First-principles data

compound; symmetry; system; theory; remark; calculated smallest direct gap [eV]; experiment
Sn2PbSeTe2; P3m1; -; HSE06; -; 0.513; -
ordered InSe0.75S0.25; -; isolated sheet; HSE06@PBE; -; 2.350; -
GeSb2Se4; R3m, rhombohedral; -; r2SCANh; -; 0.461; -
half-Heusler yttrium platinum antimonide; -; +2% (001) biaxial strain, out-of-plane dimension fixed; HSE06; -; 0.625; unstrained YPtSb (F-43m): band gap 0.16 eV (high-temperature resistivity)
HfZrNi2Sn2; R3m, rhombohedral; under uniaxial strain of -2% in the [0001] direction; GW (G0W0@PBE); -; 1.079; -
HfVMoN3; P3m1, trigonal; under 4.5 GPa; r²SCAN; -; 0.314; -
ordered Ga0.875In0.125N; Cmmm, orthorhombic; -; PBE; doubtful: the gap is so narrow that the bands may be crossed or inverted; 0.316; -
SeBr; Aea2; at 2 GPa; GW (G0W0@PBE); -; 1.874; -